Simulation summary

When A15 HgTi<sub>3</sub> (space group Pm-3n, cubic) is calculated with DFT-PBEsol, the Poisson's ratio (Hill average) is 0.257, the longitudinal speed of sound in a polycrystal is 5.255 km/s, the transverse speed of sound in a polycrystal is 3.007 km/s and the elastic Debye temperature is 388.4 K.

We ran DFT-PBEsol on AlCu<sub>2</sub>Pt (space group Fm-3m, cubic) and found that its lowest optical phonon at the zone centre (negative if imaginary) is 165.4 cm⁻¹.

We ran DFT (r2SCAN) on GaInP<sub>2</sub> (space group R-3m, rhombohedral) and found that its volume is 18.7 Å³/atom.

When antifluorite rubidium sulfide (space group Fm-3m, cubic) (4 GPa) is calculated with DFT (LDA), the static dielectric constant is 5.2.

When anti-NiAs-type niobium nitride is calculated with PET-MAD-S 1.6 (machine-learned potential) (remark: without LO-TO splitting), the highest zone-center phonon frequency is 663 cm-1.

When hexagonal La2O2S (space group P-3m1) (at 4 GPa) is calculated with HSE06@PBE, the calculated smallest direct gap is 4.928 eV.

When CuPt<sub>3</sub> (space group P-6m2, hexagonal) is calculated with DFT-PBEsol, the volume is 14.3 Å³/atom.

We ran DFT-PBE on ScAuGe (space group P63mc) (+1% biaxial strain in the (0001) plane) and found that its volume is 19.2 Å³/atom. Measurements on unstrained ScAuGe (P63mc) find a volume of 18.34 Å³/atom (diffraction).

When ilmenite cadmium titanate is calculated with PBE0, the calculated smallest direct gap is 5.474 eV. In the lab, CdTiO3 (R-3) shows a band gap of 4.0 eV (film, 151.04 nm, UV-Vis transmission).

When CuRuTa<sub>2</sub> (space group I4/mmm, tetragonal) is calculated with DFT-PBEsol, the phonon-limited resistivity at 300 K is 27.5 μΩ cm.

When rock-salt HfN (space group Fm-3m) is calculated with DFT (r2SCAN), the volume is 11.6 Å³/atom. As measured, it has a volume of 11.53 Å³/atom (diffraction).

We ran PBE+D3(BJ) on Sr2ZnN2 (space group I4/mmm) (on the lattice of Ca2ZnN2) (remark: doubtful) and found that its mean electron effective mass is 1.06 m_e.

We ran DFT-PBEsol on Al<sub>5</sub>ZrTaTi (space group P4/mmm, tetragonal) and found that its calculated band gap is 0.00 eV.

When AlIn<sub>2</sub>N<sub>2</sub>As (space group I-4m2, tetragonal) is calculated with PET-OMAD-S (machine-learned potential), the bulk modulus is 111 GPa.

We ran DFT-PBEsol on Cs<sub>2</sub>GeH<sub>6</sub> (space group Fm-3m, cubic) and found that its elastic constant C44 is 9.93 GPa, its Poisson's ratio (Hill average) is 0.280, its longitudinal speed of sound in a polycrystal is 2.826 km/s, its transverse speed of sound in a polycrystal is 1.563 km/s and its elastic Debye temperature is 203.2 K.

When wurtzite aluminum nitride ((0001) in-plane biaxial strain of -1%) is calculated with PET-MAD-S 1.6+D3(BJ) (machine-learned potential), the volume is 10.2 Å³/atom. Experimentally, unstrained AlN (P63mc) has a volume of 10.43 Å³/atom (diffraction).

When Sn<sub>2</sub>Ir<sub>3</sub>S<sub>2</sub> (space group R-3m, rhombohedral) is calculated with DFT-PBE, the volume is 18.5 Å³/atom.

We ran SevenNet-0 (machine-learned potential) on Os (osmium) (space group P6<sub>3</sub>/mmc, hexagonal) (ε<sub>biax</sub> = +1.6% in the (0001) plane, all other strains zero) and found that its energy relative to the unstrained cell is 18.82 meV/atom and its mean in-plane stress, positive in tension is 12.75 GPa.

When Mg<sub>2</sub>CaC<sub>3</sub>N<sub>6</sub> (space group C2/m, monoclinic) is calculated with DFT-PBEsol, the hole mass (harmonic mean over directions) is 1.060 m_e, the shear modulus (Hill average) is 26.70 GPa, the Young's modulus (Hill average) is 73.08 GPa, the highest zone-centre vibration of the computed cell is 2120 cm⁻¹, the energy of mixing from CaCN2 and MgCN2 in the R-3m structure is 12.46 meV/atom and the Poisson's ratio (Hill average) is 0.369.

When zinc-blende indium phosphide (space group F-43m, cubic) is calculated with WC, the calculated band gap is 0.52 eV. When it is measured, the band gap is 1.34 eV (zinc blende, 300 K).

We ran EAM (force field) on Au (space group Fm-3m) and found that its shear modulus (Hill average) is 27.53 GPa, its Young's modulus (Hill average) is 78.30 GPa, its elastic constant C11 is 186.5 GPa, its elastic constant C12 is 157.5 GPa, its elastic constant C44 is 42.21 GPa and its Poisson's ratio (Hill average) is 0.422. In the lab, it shows a shear modulus of 28 GPa (fcc, 293 K), a Young's modulus of 77 GPa (298 K, commercial purity), a C11 of 186 GPa (single crystal, 298 K, adiabatic), a C12 of 157 GPa (fcc), a C44 of 42.4 GPa (cubic, single crystal, 298 K, adiabatic) and a Poisson's ratio of 0.42 (fcc).

We ran DFT-PBEsol on bcc tantalum ((001) in-plane biaxial strain of -1%) and found that its density is 17.14 g/cm³, its mean distance to the nearest neighbour is 2.835 Å, its shortest distance from Ta to its first shell of neighbours is 2.835 Å, its longest distance from Ta to its first shell of neighbours is 2.835 Å and its strain normal to the (001) plane is 1.252 %. In the lab, unstrained Ta (cubic, Im-3m) shows a density of 16.6 g/cm³.

We ran DFT-PBEsol on AlBN2 (space group P3m1) and found that its transverse speed of sound in a polycrystal is 6.571 km/s and its elastic Debye temperature is 1078 K.

We ran PET-MAD-S 1.6 (machine-learned potential) on TaGa3 (space group I4/mmm) and found that its volume is 15.5 Å³/atom. As measured, TaGa3 (I4/mmm) has a volume of 16.05 Å³/atom (diffraction).

We ran PBE0@PBE on Li3Sb (space group Fm-3m) (at 3 GPa) and found that its calculated smallest direct gap is 4.192 eV. When Li3Sb (Fm-3m) is measured, the smallest direct gap is 3.1 eV (film, optical).

When rock-salt strontium selenide is calculated with DFT (LDA), the hole mass (harmonic mean over directions) is 0.387 m_e, the shear modulus (Hill average) is 31.55 GPa, the Young's modulus (Hill average) is 78.28 GPa, the elastic constant C11 is 120.3 GPa and the elastic constant C12 is 15.23 GPa.

We ran DFT-PBEsol on WC-type tantalum carbide and found that its bulk modulus is 311 GPa. Measurements on TaC (Fm-3m) find a bulk modulus of 330 GPa.

When ZnTe (zinc telluride) (space group F-43m, cubic) ((001) in-plane biaxial strain of -3.6%) is calculated with DFT-PBEsol, the mean electron effective mass is 0.09 m_e. In experiments on unstrained ZnTe (F-43m), the electron mass is 0.12 m_e (weighted average over directions).

We ran DFT (LDA) on TaHfC (space group R3m, rhombohedral) and found that its volume is 14.4 Å³/atom.

We ran DFT-PBEsol on PbSb2O6-type strontium metaantimonate (space group P-31m, trigonal) and found that its shear modulus (Hill average) is 47.73 GPa, its Young's modulus (Hill average) is 123.2 GPa, its elastic constant C11 is 226.4 GPa, its elastic constant C12 is 106.8 GPa and its elastic constant C13 is 53.01 GPa.

When α-calcium ((111) in-plane biaxial strain of +2%) is calculated with DFT-PBE, the volume is 41.3 Å³/atom. When unstrained Ca (Fm-3m) is measured, the volume is 43.93 Å³/atom (298 K, diffraction).

When rutile SnO2 (space group P42/mnm) (-0.75% biaxial strain in the (001) plane) is calculated with rigid-ion Morse (force field), the energy relative to the unstrained cell is 1.712 meV/atom and the mean in-plane stress, positive in tension is -3.112 GPa.